{"compound": "trigonal SrRu₂O₆", "space_group": "No. 162", "system": "+0.8% (101̄0) biaxial strain", "observed": "unstrained SrRu2O6 (layered hexagonal, Ru honeycomb, P-31m): highest zone-centre phonon = 632.5 cm⁻¹ (powder, 300 K, polarized Raman)", "method": "PBEsol", "remark": "without LO-TO splitting", "highest zone-center phonon frequency [cm-1]": 648}
{"compound": "monoclinic Ca₅Te₃SSe", "space_group": "No. 8", "system": "lattice parameters set to Sr₅Te₃SSe values", "method": "SevenNet-0 (machine-learned potential)", "remark": "without LO-TO splitting", "highest zone-center phonon frequency [cm-1]": 204}
{"compound": "rhombohedral ZrV₂C₂", "space_group": "No. 166", "method": "HSE06", "remark": "without LO-TO splitting", "highest zone-center phonon frequency [cm-1]": 643}
{"compound": "rhombohedral InGa₆P₅As₂", "space_group": "No. 160", "system": "uniaxially strained by -2.25% along [112̄0]", "method": "PET-OMat-S (machine-learned potential)", "remark": "without LO-TO splitting", "highest zone-center phonon frequency [cm-1]": 365}
{"compound": "orthorhombic Ga₂TaAsO₈", "space_group": "No. 65", "method": "PBEsol", "remark": "without LO-TO splitting", "highest zone-center phonon frequency [cm-1]": 853}
{"compound": "orthorhombic Hf₂RuN₃", "space_group": "No. 71", "method": "PET-OMAD-S (machine-learned potential)", "remark": "without LO-TO splitting", "highest zone-center phonon frequency [cm-1]": 635}
{"compound": "CoNiCu", "space_group": "I4mm", "method": "SevenNet-0 (machine-learned potential)", "remark": "without LO-TO splitting", "highest zone-center phonon frequency [cm-1]": 246}
{"compound": "tetragonal PdIn₂", "space_group": "No. 140", "system": "(100) plane strained biaxially by +1.6%, remaining dimensions unchanged", "method": "MACE-MPA-0 (machine-learned potential)", "remark": "without LO-TO splitting", "highest zone-center phonon frequency [cm-1]": 166}
{"compound": "monoclinic PbZn₂HgSe₂Te₂", "space_group": "No. 8", "method": "PET-OMat-S (machine-learned potential)", "remark": "without LO-TO splitting", "highest zone-center phonon frequency [cm-1]": 198}
{"compound": "Cu4TiSe4", "space_group": "I-42m", "method": "r2SCAN", "remark": "without LO-TO splitting", "highest zone-center phonon frequency [cm-1]": 331}
{"compound": "monoclinic Mg₂BeS₃", "space_group": "No. 9", "method": "r2SCAN", "remark": "without LO-TO splitting", "highest zone-center phonon frequency [cm-1]": 504}
{"compound": "tetradymite-type Bi₂Te₂Se", "system": "uniaxially strained by +1.5% along [11̄00]", "observed": "unstrained Bi2Te2Se (ordered tetradymite, quintuple layers Te-Bi-Se-Bi-Te, R-3m): highest zone-centre phonon = 154.6 cm⁻¹ (single crystal, 10 K, Raman scattering)", "method": "r²SCAN+D3(BJ)", "remark": "without LO-TO splitting", "highest zone-center phonon frequency [cm-1]": 153}
{"compound": "cubic Ag₃VTe₄", "space_group": "No. 215", "system": "-1% (110) biaxial strain", "method": "HISS", "remark": "without LO-TO splitting", "highest zone-center phonon frequency [cm-1]": 279}
{"compound": "monoclinic Al₃PAsSb", "space_group": "No. 8", "system": "under 1.5 GPa pressure", "method": "r2SCAN", "remark": "without LO-TO splitting", "highest zone-center phonon frequency [cm-1]": 429}
{"compound": "tetragonal Na₃PO₄", "space_group": "No. 121", "method": "SevenNet-0 (machine-learned potential)", "remark": "without LO-TO splitting", "highest zone-center phonon frequency [cm-1]": 961}
{"compound": "rhombohedral PbSi₃Ge₄", "space_group": "No. 160", "method": "r2SCAN", "remark": "without LO-TO splitting", "highest zone-center phonon frequency [cm-1]": 393}
{"compound": "tetragonal Ag₂HgSnS₄", "space_group": "No. 121", "method": "PET-MAD-S 1.6 (machine-learned potential)", "remark": "without LO-TO splitting", "highest zone-center phonon frequency [cm-1]": 320}
{"compound": "rhombohedral MgZn₃Te₄", "space_group": "No. 160", "method": "MACE-MPA-0+D3(BJ) (machine-learned potential)", "remark": "without LO-TO splitting", "highest zone-center phonon frequency [cm-1]": 272}
{"compound": "Hf4RhIn", "space_group": "P4/mmm", "system": "-1.2% biaxial strain in the (001) plane", "method": "r2SCAN", "remark": "without LO-TO splitting", "highest zone-center phonon frequency [cm-1]": 170}
{"compound": "triclinic RbCdYBr₅Cl", "space_group": "No. 1", "method": "r2SCAN", "remark": "without LO-TO splitting", "highest zone-center phonon frequency [cm-1]": 248}
{"compound": "tetragonal MoCrN", "space_group": "No. 129", "method": "PBEsol", "remark": "without LO-TO splitting", "highest zone-center phonon frequency [cm-1]": 576}
{"compound": "tetragonal Ba₃NiO₄", "space_group": "No. 139", "method": "HSE06", "remark": "without LO-TO splitting", "highest zone-center phonon frequency [cm-1]": 597}
{"compound": "CdTe", "observed": "highest zone-centre phonon = 141 cm⁻¹ (Raman scattering)", "method": "optB88-vdW", "remark": "doubtful: the differences between the cells may be largely numerical noise or rounding; without LO-TO splitting", "highest zone-center phonon frequency [cm-1]": 134}
{"compound": "tetragonal WAl₂Cu", "space_group": "No. 123", "method": "PBEsol", "remark": "without LO-TO splitting", "highest zone-center phonon frequency [cm-1]": 299}
{"compound": "monoclinic CuAlS₂", "space_group": "No. 6", "system": "under 0.5 GPa pressure", "observed": "CuAlS2 (I-42d) at ambient pressure: highest zone-centre phonon = 446 cm⁻¹ (single crystal, 300 K, Raman scattering)", "method": "HSE06+D3(BJ)", "remark": "without LO-TO splitting", "highest zone-center phonon frequency [cm-1]": 439}
{"compound": "Ruddlesden–Popper Sr3Ti2O7", "space_group": "I4/mmm", "method": "r2SCAN", "remark": "without LO-TO splitting", "highest zone-center phonon frequency [cm-1]": 689}
{"compound": "orthorhombic WAlO₄", "space_group": "No. 65", "system": "uniaxially strained by -4.5% along [001]", "method": "PET-OMat-S (machine-learned potential)", "remark": "doubtful: it relaxed to a cell whose proportions differ from the given one's by over 8%; without LO-TO splitting", "highest zone-center phonon frequency [cm-1]": 846}
{"compound": "orthorhombic ReIr₅", "space_group": "No. 65", "system": "+1.5% (001) biaxial strain", "method": "PBEsol", "remark": "without LO-TO splitting", "highest zone-center phonon frequency [cm-1]": 197}
{"compound": "orthorhombic Sr₂Bi₂O₇", "space_group": "No. 74", "system": "-1% (010) biaxial strain", "method": "MACE-MPA-0 (machine-learned potential)", "remark": "without LO-TO splitting", "highest zone-center phonon frequency [cm-1]": 648}
{"compound": "tetragonal NbNi₆Cd", "space_group": "No. 123", "method": "PBEsol", "remark": "without LO-TO splitting", "highest zone-center phonon frequency [cm-1]": 270}
{"compound": "orthorhombic PtSi", "space_group": "No. 62", "system": "(100) plane strained biaxially by +3%, remaining dimensions unchanged", "method": "HSE06", "remark": "without LO-TO splitting", "highest zone-center phonon frequency [cm-1]": 391}
{"compound": "Co3PtSi4", "space_group": "R3", "method": "PET-OMat-S (machine-learned potential)", "remark": "without LO-TO splitting", "highest zone-center phonon frequency [cm-1]": 393}